Calculated properties

According to GGA-PBEsol, the (11-20) surface of wurtzite MgO (P63mc) (13.2 Å film) has an E_vac − E_VBM of 5.70 eV. When MgO (Fm-3m) is measured, the ionisation energy is 6.7 eV (MIES).
At the r²SCAN level, the WAlN2 (11-20) surface (P3m1) (t_film = 5.9 Å) shows an E_vac − E_VBM of 3.88 eV.
According to r²SCAN, the In4P2AsSb (010) surface (Cm) (t_film = 6.6 Å) has an E_vac − E_VBM of 5.18 eV.
According to RPBE, the 3C-gallium phosphide (110) surface (t_film = 7.7 Å) has an E_vac − E_VBM of 5.25 eV. Experiment gives the (110) surface of GaP (F-43m) an ionisation energy of 5.95 eV ((110) face).
According to LDA, the scheelite-type CaZnF4 (001) surface (t_film = 5.5 Å) has an E_vac − E_VBM of 8.40 eV.
At the PBE+D3(BJ) level, the (100) surface of In3P2As (I-4m2) (4.3 Å film) shows an E_vac − E_VBM of 5.23 eV.
At the HSE06@PBE level, a sheet of WS2 shows an E_vac − E_VBM of 5.96 eV.
According to HSE06@PBE, a sheet of NbOBrI (C2) (2 layers) has an E_vac − E_VBM of 5.80 eV.
At the GGA-PBEsol level, the alpha-lead fluoride (001) surface (t_film = 3.8 Å) shows an E_vac − E_VBM of 6.66 eV.
At the PBE0@PBE level, the orthorhombic magnesium germanium nitride (010) surface (t_film = 16.6 Å) shows an E_vac − E_VBM of 6.78 eV.
At the MS2 level, the InGaAlAs3 (11-20) surface (P3m1) (t_film = 8.2 Å) shows an E_vac − E_VBM of 5.30 eV.
According to GGA-PBEsol, the (001) surface of MnWO4 (manganese tungstate) (P2/c) (t_film = 5.0 Å) has an E_vac − E_VBM of 5.81 eV.
According to HSE06@PBE, the (10-10) surface of LuF3 (lutetium fluoride) (P-3m1) (t_film = 9.9 Å) has an E_vac − E_VBM of 11.22 eV.
At the GGA-PBEsol level, a sheet of Al2BN3 shows an E_vac − E_VBM of 5.41 eV.
At the GGA-PBE level, the Ge3SSeTe (11-20) surface (P3m1) (t_film = 6.0 Å) shows an E_vac − E_VBM of 4.60 eV.
At the GGA-PBEsol level, the LiSr2ReO6 (100) surface (I4/m) (t_film = 5.5 Å) shows an E_vac − E_VBM of 5.10 eV.
According to GGA-PBEsol, the In3Ga2P2As3 (11-20) surface (R3m) (t_film = 8.2 Å) has an E_vac − E_VBM of 5.07 eV.
According to TPSS, the zinc-blende mercury selenide (110) surface (F-43m) (t_film = 11.1 Å) has an E_vac − E_VBM of 5.34 eV. Experimentally, HgSe (F-43m) has an ionisation energy of 5.8 eV (photoelectric threshold).
According to r²SCAN, the (0001) surface of β-Si3N4 (P63/m) (4.4 Å film) has an E_vac − E_VBM of 6.03 eV.
At the LDA level, a freestanding sheet of Ge2SiP3 (Cm) (1L) shows an E_vac − E_VBM of 5.79 eV.
According to MS2, the orthorhombic zinc germanium nitride (010) surface (Pna2_1) (t_film = 9.6 Å) has an E_vac − E_VBM of 6.08 eV.
According to GGA-PBE, the (010) surface of InGa2As3 (Imm2) (18.7 Å film) has an E_vac − E_VBM of 4.86 eV.
According to vdW-DF, the (11-20) surface of MgZn3O4 (P3m1) (8.1 Å film) has an E_vac − E_VBM of 5.74 eV.
According to vdW-DF-C09, the MgZnO2 (110) surface (P4/mmm) (t_film = 4.3 Å) has an E_vac − E_VBM of 4.64 eV.
According to GGA-PBEsol, the (0001) surface of hexagonal Gd2O3 (P-3m1) (17.5 Å film) has an E_vac − E_VBM of 5.85 eV.
According to GGA-PBE, the Ga2PBi (11-20) surface (R3m) (t_film = 4.2 Å) has an E_vac − E_VBM of 4.92 eV.
According to LDA, the (11-20) surface of AgInSe2 (silver indium selenide) (P3m1) (t_film = 8.6 Å) has an E_vac − E_VBM of 5.62 eV.
According to r²SCAN, a freestanding sheet of GeSb2S2Te2 (remark: doubtful) has an E_vac − E_VBM of 5.09 eV.
According to PBE0@PBE, the BeCdSSe (11-20) surface (R3m) (t_film = 5.8 Å) has an E_vac − E_VBM of 7.00 eV.
At the HSE06 level, the ScGaAlN3 (010) surface (Imm2) (t_film = 4.4 Å) shows an E_vac − E_VBM of 4.99 eV.
According to HSEsol, the Ga3PAsSb (100) surface (Imm2) (t_film = 8.1 Å) has an E_vac − E_VBM of 5.09 eV.
At the r²SCAN+rVV10 level, the RbPb2AsBr2 (11-20) surface (P-6m2) (t_film = 8.6 Å) shows an E_vac − E_VBM of 4.21 eV.